compound	symmetry	case	functional	result	lab value
cubic Li3Bi	Fm-3m	-1.5% uniaxial strain along [111]	GW (G0W0@PBE)	calculated electronic band gap 0.9 eV	unstrained Li3Bi (Fm-3m): band gap = 0.7 eV (thermal gap)
SnC3Si	R3m, no. 160	under 8 GPa pressure	LDA	average volume per atom 11 Å³ per atom	-
TlCu2LaBa2O7	Pmm2, no. 25	+1% [001] uniaxial strain, lateral dimensions fixed	r²SCAN	calculated electronic band gap 0.0 eV	-
indium gallium oxide InGaO3	C2/m, no. 12	-	PBEsol	average volume per atom 12 Å³ per atom	InGaO3 (P63/mmc): volume = 11.42 Å³/atom (diffraction)